DFT results

compound	space group	case	method	result	observed
NaK2Sb	P6_3mc	-	DFT (r2SCAN)	ΔE_f -0.51 eV/atom	-
rutile stannic oxide	P4_2/mnm	(1 0 0) surface, 7.2 Å slab	RPBE+D3	conduction band minimum below the vacuum level 6.31 eV	SnO2 (P42/mnm): electron affinity 4.8 eV
Ge7C	Cm	(0 1 0) surface, 9.5 Å slab	DFT (PBEsol)	work function φ 4.50 eV	-
Ti5ZrN6	C2/m	-	DFT (PBE)	length of lattice vector a 13.33 Å; lattice parameter b 3.052 Å; c lattice constant 6.106 Å; density 5.698 g/cm³; mean nearest-neighbour (NN) spacing 2.105 Å; β (conventional cell) 103.3 °	-
NiCoGe2	Pmc2_1	(0 1 0) surface, 6.0 Å slab	rev-vdW-DF2	D(E) averaged from about 0.2 eV below to about 0.2 eV above E_F 0.483 states/eV per atom	-
ordered AlAs0.125P0.375Sb0.5	I-4m2	-	DFT (PBEsol)	ΔE_f -0.26 eV/atom	-
SnSi2	C2/m	(1 0 0) surface, H-terminated 6.2 Å slab	hybrid DFT (HSE06)	ionization potential (IP) 5.25 eV	-
ordered Sc0.6Al0.4N	R-3m	neutral Sc vacancy defect (v_{Sc}) (site 2 of 2), 40-atom supercell, referenced to the pure elements	PET-OMat-S (machine-learned potential)	formation energy E_f 9.28 eV	-
TaP (tantalum phosphide)	I4_1md	(1 1 0) surface, 8.2 Å slab	DFT (PBEsol)	theoretical E_gap 0.00 eV	bulk TaP (I41md): band gap 0 eV (metallic, no gap)
GaCo3	P6_3/mmc	-	DFT (PBE)	D(E) averaged from about 0.2 eV below to about 0.2 eV above E_F 1.274 states/eV per atom; spin polarization near E_F -77.31 %; maximum atom-resolved spin moment 1.339 μB	-
PtRu	P-6m2	(11-20) surface, 8.2 Å slab	DFT (r2SCAN)	D(E) averaged from about 0.2 eV below to about 0.2 eV above E_F 1.354 states/eV per atom	-
ordered In0.25Ga0.75As0.5Sb0.5	Cm	-	DFT (PBE)	volume 28.5 A^3/atom	-